Calculated properties

## Ti2Pd3 [Cmcm]
PBEsol results
computed band gap: 0.00 eV

## orthorhombic CoCuInBi intermetallic [Pmc21, No. 26], (010) surface plane, film thickness 11.0 Å
PBEsol results
mean distance to the nearest neighbour: 2.571 Å
distance between the film's outermost nuclei: 9.641 Å
shortest distance between two atoms: 2.469 Å

## brookite titania [Pbca, No. 61]
r²SCAN results
lattice constant a: 5.132 Å
lattice constant b: 9.191 Å
lattice constant c: 5.457 Å
density: 4.122 g/cm³
mean distance to the nearest neighbour: 1.878 Å
mean distance from Ti to its 6 nearest neighbours: 1.961 Å
expt.: a = 5.145, b = 9.184, c = 5.447 Å (diffraction, on the paper's own axes), density 4.17 g/cm³ (brookite, theoretical density)

## monoclinic strontium magnesium carbide (SrMg3C8) [Cm, No. 8]
r²SCAN results
energy of formation: 0.21 eV/atom